1. InN3Sc2 [Immm]: PBE compression modulus 184 GPa
2. ZrO2 [P42/nmc]: optB88-vdW compression modulus 174 GPa; vs experiment: ZrO2 (P21/c): bulk modulus 187 GPa (single crystal, average of single-crystal elastic constants from Brillouin scattering)
3. NNb2Si [P4/mmm]: PBEsol compression modulus 209 GPa
4. KSb2 [Fd-3m]: PET-OMAD-S (machine-learned potential) compression modulus 36 GPa
5. tin(IV) nitride [P31c]: PET-MAD-S 1.6 (machine-learned potential) compression modulus 119 GPa; vs experiment: Sn3N4 (Fd-3m): bulk modulus 158 GPa (powder, high-pressure X-ray diffraction in argon)
6. AlIn3O6 [R3]: SevenNet-0+D3(BJ) (machine-learned potential) compression modulus 166 GPa
7. CO6Si2 [C2]: optB88-vdW compression modulus 94 GPa
8. AsGa3NP [Imm2]: PBEsol compression modulus 97 GPa